First-principles data

Mn2MgSrGe2 [#129] by r²SCAN → largest atomic moment 3.81 μB, magnetisation 0.00 T, size of the spin polarisation at Fermi level 0.0 %, lead of parallel spins over the best other order -215 meV per magnetic atom
lithium molybdate(IV) [#12] by r2SCAN+U → largest atomic moment 1.04 μB, magnetisation 0.00 T, lead of parallel spins over the best other order -35 meV per magnetic atom
Pd3MnLiO5 [#22] by r2SCAN+U (remark: the magnetic order is undecided) → largest atomic moment 3.38 μB, magnetisation 0.00 T, size of the spin polarisation at Fermi level 0.0 %, lead of parallel spins over the best other order -2 meV per magnetic atom
La2Co3Ga [R-3m] by r²SCAN → largest atomic moment 1.74 μB, magnetisation 0.41 T, size of the spin polarisation at Fermi level 10 %, lead of parallel spins over the best other order 10 meV per magnetic atom
CrF3 [I4132] by r2SCAN+U → largest atomic moment 2.43 μB, magnetisation 0.48 T, lead of parallel spins over the best other order 4 meV per magnetic atom; vs measured: CrF3 (rhombohedral VF3 type, R-3c): ordered moment 3 μB (for Cr, neutron diffraction)
Os3ReLaAs12 [#148] by r²SCAN → largest atomic moment 0.83 μB, magnetisation 0.06 T, size of the spin polarisation at Fermi level 80 %, lead of parallel spins over the best other order 14 meV per magnetic atom
ReTiSr2O6 [#123] by HSE → largest atomic moment 1.23 μB, magnetisation 0.00 T, lead of parallel spins over the best other order -509 meV per magnetic atom
UAsTe [#139] by GGA-PBE → largest atomic moment 2.02 μB, magnetisation 0.00 T, size of the spin polarisation at Fermi level 0.0 %, lead of parallel spins over the best other order -8 meV per magnetic atom; vs measured: ordered moment 1.59 μB (for U, 4.2 K, neutron powder diffraction), saturation moment per atom 0.43 μB (magnetization)
TaCrSr2O6 [#87] by r²SCAN → largest atomic moment 2.35 μB, magnetisation 0.00 T, lead of parallel spins over the best other order -28 meV per magnetic atom
V2Rh4GeAs [P4/mmm] by GGA-PBE → largest atomic moment 1.23 μB, magnetisation 0.00 T, size of the spin polarisation at Fermi level 0.0 %, lead of parallel spins over the best other order -4.4 meV per magnetic atom
NiRb2O2 [#139] by r²SCAN → largest atomic moment 1.28 μB, magnetisation 0.00 T, lead of parallel spins over the best other order -5 meV per magnetic atom
Cu3Ca2O4Cl2 [#139] by r²SCAN (remark: the magnetic order is undecided) → largest atomic moment 0.66 μB, magnetisation 0.07 T, lead of parallel spins over the best other order -61 meV per magnetic atom
Ca2Mn3Si5N10 [P1] by r²SCAN → largest atomic moment 3.92 μB, magnetisation 0.00 T, lead of parallel spins over the best other order -204 meV per magnetic atom
AlCo2TlO6 [#12] by r2SCAN+rVV10 → largest atomic moment 0.55 μB, magnetisation 0.00 T
Cr2RbF6 [#119] by r2SCAN+U → largest atomic moment 3.12 μB, magnetisation 0.00 T, lead of parallel spins over the best other order -16 meV per magnetic atom
K4GaCr2F12 [I41md] by r2SCAN+U → largest atomic moment 3.09 μB, magnetisation 0.00 T, lead of parallel spins over the best other order -6.8 meV per magnetic atom
RhGd [#221] by r²SCAN → largest atomic moment 7.08 μB, magnetisation 1.98 T, size of the spin polarisation at Fermi level 1 %, lead of parallel spins over the best other order 12.2 meV per magnetic atom; vs measured: RhGd (phase not stated): saturation moment per atom 3.3 μB (4.2 K)
MoAuK2F6 [#164] by r2SCAN+U → largest atomic moment 1.71 μB, magnetisation 0.00 T, lead of parallel spins over the best other order -1 meV per magnetic atom
CuFeO5P [#15] by r2SCAN+rVV10 → largest atomic moment 3.90 μB, magnetisation 0.00 T, lead of parallel spins over the best other order -86 meV per magnetic atom
Rb2AgCeF6 [P21/c] by r2SCAN+U (remark: the magnetic order is undecided) → largest atomic moment 0.93 μB, magnetisation 0.06 T, lead of parallel spins over the best other order 0.0 meV per magnetic atom
FeNa2F6 [#136] by r2SCAN+U (remark: the magnetic order is undecided) → largest atomic moment 3.29 μB, magnetisation 0.39 T, lead of parallel spins over the best other order 0.0 meV per magnetic atom
ZnY2Ge [#26] by r²SCAN → largest atomic moment 0.18 μB, magnetisation 0.11 T, size of the spin polarisation at Fermi level 15 %, lead of parallel spins over the best other order 6.5 meV per magnetic atom
CoCaC [#131] by r²SCAN → largest atomic moment 1.66 μB, magnetisation 0.00 T, size of the spin polarisation at Fermi level 0.0 %, lead of parallel spins over the best other order -131 meV per magnetic atom
Sr3Mn3Mo2O12 [P1] by r2SCAN+U → largest atomic moment 4.21 μB, magnetisation 0.00 T, lead of parallel spins over the best other order -12 meV per magnetic atom
VSeCl [#109] by r²SCAN → largest atomic moment 1.86 μB, magnetisation 0.35 T, lead of parallel spins over the best other order 11 meV per magnetic atom
AlFeZn3O6 [#160] by r2SCAN+U → largest atomic moment 3.69 μB, magnetisation 0.00 T, lead of parallel spins over the best other order -292 meV per magnetic atom
TlMn2SbTe [#63] by r²SCAN → largest atomic moment 4.17 μB, magnetisation 0.00 T, lead of parallel spins over the best other order -339 meV per magnetic atom
Os2BaKO6 [#225] by r²SCAN → largest atomic moment 0.83 μB, magnetisation 0.00 T, size of the spin polarisation at Fermi level 0.0 %, lead of parallel spins over the best other order -36 meV per magnetic atom
Mn3Cr2O8 [P1] by r²SCAN → largest atomic moment 3.64 μB, magnetisation 0.46 T, lead of parallel spins over the best other order -47 meV per magnetic atom
K3Cr4F12 [Amm2] by r2SCAN+U → largest atomic moment 3.17 μB, magnetisation 0.64 T, size of the spin polarisation at Fermi level 100 %, lead of parallel spins over the best other order 10.3 meV per magnetic atom
gamma-FeO(OH) [Cmc21] by r2SCAN+U+rVV10 → largest atomic moment 3.96 μB, magnetisation 0.00 T, lead of parallel spins over the best other order -103 meV per magnetic atom; vs measured: FeO(OH) (α (goethite), Pnma): ordered moment 4 μB (for Fe); FeO(OH) (α, goethite, Pnma): saturation magnetisation 0.0025 T (298 K, approximate, weak ferromagnetism of antiferromagnet)
VTlCl3 [#194] by r2SCAN+U → largest atomic moment 2.44 μB, magnetisation 0.00 T, lead of parallel spins over the best other order -113 meV per magnetic atom